PET-OMat-S (machine-learned potential) gives tetragonal ordered CuIn0.5Al0.5Se2 in I-42m a formation energy of -0.53 eV/atom.

AM05 predicts that PtAg2Cu3 in P-6m2 has a DOS within ~0.2 eV of EF of 0.336 states/eV per atom.

DFT-PBEsol predicts that CaLaPrZn in I4/mmm has a maximum local spin moment of 2.133 Bohr magnetons, a DOS within ~0.4 eV of EF of 2.529 states/eV per atom and a spin polarization ratio near the Fermi energy of 58.51 %.

DFT-PBEsol gives hexagonal NbRu3 in P63/mmc (remark: without LO-TO splitting) a highest-frequency Γ mode without LO–TO splitting of 226 1/cm.

DFT (r2SCAN) gives hexagonal Pt2B in P63/mmc (+3.38% shear, axes [0001] and [11-20]) a DOS within ~0.2 eV of EF of 0.543 states/eV per atom, an E(ε) − E(0) of -1.243 meV atom⁻¹ and a shear stress of -0.636 GPa.

SevenNet-l3i5 (machine-learned potential) gives BaMoSbO6 in P312 a mean atomic volume of 16.3 Å^3/atom.

DFT-PBEsol gives tetragonal HgBe4S5 in I-4m2 (uniaxial [110] strain of -1%) an E(ε) − E(0) of 0.452 meV atom⁻¹ and a uniaxial stress σ (positive in tension) of -0.896 GPa.

hybrid DFT (HSE06) gives β-Al2TiO5 in Cmcm (-1% uniaxial strain along [001]) a computed minimum direct energy gap of 4.985 eV.

vdW-DF2 gives hexagonal magnesium germanide in P-62m a DOS within ~0.2 eV of EF of 0.252 states/eV per atom.

MS-PBEl predicts that orthorhombic ordered Mg1.5Zn0.5Ag in Cmmm (remark: doubtful: it includes the strain energy of another functional's geometry) has a formation energy of -0.23 eV/atom.

DFT-PBEsol gives monoclinic SrC2N2Se2 in C2/c (remark: doubtful) a hole effective mass mh* harmonically averaged over directions of 1.670 m_0.

TM gives triclinic HgTlAlSeTe3 in P1 a hole effective mass mh* harmonically averaged over directions of 0.230 m_0.

PET-MAD-S 1.6 (machine-learned potential) predicts that V4LiCuC2 in P-6m2 has a formation energy of -0.25 eV/atom.

DFT-PBEsol gives tetragonal SrGa3Si in I4mm (at the lattice parameters of SrAl3Si) an electrical resistivity at 300 K of 22.9 μΩ cm.

PET-OMat-S (machine-learned potential) gives YScAg2 in Fm-3m (remark: without LO-TO splitting) a highest-frequency Γ mode without LO–TO splitting of 170 1/cm.

PET-MAD-S 1.6+D3(BJ) (machine-learned potential) gives triclinic VNIBr3 in P-1 a lowest ω_opt(Γ) (< 0 if imaginary) of 42.26 1/cm.

MS1 gives tetragonal LaMnFeSn2 in I-4m2 (remark: not the ground state) a DOS within ~0.2 eV of EF of 0.603 states/eV per atom, a spin polarization ratio near the Fermi energy of -35.23 % and a maximum local spin moment of 3.861 Bohr magnetons.

GLLB-SC gives rhombohedral PbCaS2 in R-3m a hole effective mass mh* harmonically averaged over directions of 0.406 m_0.

DFT (LDA) gives orthorhombic calcium trisulfide in Aea2 (biaxial ε∥ = -1.5%, (001) plane) a mean atomic volume of 20.1 Å^3/atom.

DFT-PBEsol predicts that monoclinic BaSiS3 in C2/m has a Debye characteristic temperature from elastic data of 235.6 K.

DFT-PBEsol gives orthorhombic CsCuSe in Cmcm a polycrystalline shear modulus in the Voigt-Reuss-Hill approximation of 6.26 GPa, an isotropic Young's modulus in the Voigt–Reuss–Hill (VRH) scheme of 16.62 GPa, a ν (Hill average) of 0.328, a polycrystalline longitudinal sound velocity of 2.379 km/s and a polycrystalline shear wave velocity of 1.203 km/s.

HSE06+D3 gives monoclinic AgNCO in P21/m a computed E_gap of 4.48 eV.

MACE-MPA-0 (machine-learned potential) gives NbNi4Al5 in P4/mmm (remark: without LO-TO splitting) a highest-frequency Γ mode without LO–TO splitting of 342 1/cm.

DFT-PBEsol gives B1 calcium selenide (uniaxial [111] strain of +1.5%) an E(ε) − E(0) of 1.214 meV atom⁻¹ and a uniaxial stress σ (positive in tension) of 1.062 GPa.

rev-vdW-DF2 predicts that B2 CuPd in Pm-3m has a mean atomic volume of 13.4 Å^3/atom. Measurements on it find a volume of 13.34 Å³/atom (diffraction).

hybrid DFT (HSE06) predicts that monoclinic SrSc2Te4 in P2/m has a formation energy of -1.60 eV/atom.

SCAN gives tetragonal CdSnSe2 in P4/mmm (at the lattice parameters of CdHgSe2) a DOS within ~0.2 eV of EF of 0.172 states/eV per atom and a Fermi-surface average of vF of 7.685 10⁵ m/s.

DFT (r2SCAN) gives K2SnSeTe in P21/m an electron effective mass m* of 0.36 m_0.

hybrid DFT (HSE06) predicts that RuO2 in P42/mnm (-1.5% biaxial strain in the (001) plane) has a computed E_gap of 0.00 eV. Experiment gives unstrained RuO2 (rutile, P42/mnm) a band gap of 0 eV (metallic, no gap).

r2SCAN+rVV10 gives monoclinic AlBN2 in Pm (biaxial ε∥ = +1.2%, (100) plane) a lowest ω_opt(Γ) (< 0 if imaginary) of 282.9 1/cm, an average κL at 300 K of 67.77 W/m-K and an average lattice thermal conductivity of the isotopically pure crystal at 300 K of 68.59 W/m-K.

DFT (r2SCAN) gives monoclinic Ga6AsP2Sb3 in C2/m a lowest ω_opt(Γ) (< 0 if imaginary) of 57.99 1/cm.

HSE06+D3(BJ) gives trigonal AsP in P-3m1 (pressure: 4 GPa) a mean atomic volume of 18.0 Å^3/atom.